Computed values

hexagonal-diamond Ge, uniaxial strain ε = +2% along [1$\bar{1}$00] | optB88-vdW | V/N 25 Å^3/atom; vs experiment: unstrained Ge (Fd-3m): volume 22.64 Å³/atom (298 K, diffraction)
Ge3C (space group P3m1) | r2SCAN+rVV10 | V/N 17 Å^3/atom
RbMoSeO$_6$ (space group P312, no. 149), uniaxial strain ε = +3% along [11$\bar{2}$0] | OFR2 | V/N 16 Å^3/atom
SrCuGe (space group P6$_3$/mmc, no. 194) | BEEF-vdW | V/N 24 Å^3/atom
LaTi$_2$AlC (space group P4/mmm, no. 123) | HSE | V/N 19 Å^3/atom
Y$_2$PdAg (space group Fm$\bar{3}$m, no. 225) | WC | V/N 22 Å^3/atom
Cd$_2$MnS$_3$ (space group P6$_3$mc, no. 186) | SOGGA (remark: not the ground state) | V/N 23 Å^3/atom
Zr$_2$PdNi$_3$Al$_2$ (space group P3m1, no. 156) | HSE | V/N 15 Å^3/atom
Pb$_4$S$_2$SeTe (space group P4mm, no. 99), uniaxial strain ε = +4.5% along [100] | GGA-PBEsol | V/N 29 Å^3/atom
Ti3Zn2Al (space group Cmmm) | r2SCAN+D3(BJ) | V/N 15 Å^3/atom
Rb$_4$ZnP$_2$ (space group R$\bar{3}$m, no. 166) | BEEF-vdW | V/N 40 Å^3/atom
Cs$_3$NaAu$_2$AsP (space group Pm, no. 6) | OFR2 | V/N 36 Å^3/atom
MgVO$_3$ (space group Cmcm, no. 63), (100) plane strained biaxially by -0.8% | PET-OMat-S (machine-learned potential) | V/N 14 Å^3/atom; vs experiment: unstrained MgVO3 (Cmmm): volume 13.88 Å³/atom (diffraction)
Sc$_2$SnSe (space group R$\bar{3}$m, no. 166) | r2SCAN-L (remark: doubtful: it relaxed to a cell whose proportions differ from the given one's by over 8%) | V/N 23 Å^3/atom
CuPS (space group Pnma, no. 62) | r²SCAN | V/N 17 Å^3/atom
AgAuZnSiSe4 (space group I-4) | r²SCAN | V/N 24 Å^3/atom